compound; space group; theory; volume per atom [Å3/atom]; expt.
GaNbO₃; Fd-3m, No. 227; r2SCAN meta-GGA; 14; -
triberyllium dinitride; P6₃/mmc, No. 194; r2SCAN meta-GGA; 7; Be3N2 (Ia-3): volume = 6.75 Å³/atom (diffraction)
AuCrF₇; P1, No. 1; r2SCAN+U+rVV10; 14; -
Ga₃N₂; P3m1, No. 156; r2SCAN meta-GGA; 13; -
FeScRuO₅; Cc, No. 9; r2SCAN+U; 11; -
CuBe3O4; I-42m; r2SCAN+U; 8; -
K₃Cu₅Te₄; P-3m1, No. 164; HSE06+D3; 26; -
TaFe₂AlC₂; P6₃/mmc, No. 194; r2SCAN meta-GGA; 11; -
LuCu₇O₁₂; Im-3, No. 204; r2SCAN+U; 9; -
PtHfTeSe₆; P2/m, No. 10; r2SCAN+rVV10; 25; -
NiAuNO₅; P-1, No. 2; r2SCAN+rVV10; 12; -
FeHgSn2; P1; r2SCAN meta-GGA; 27; -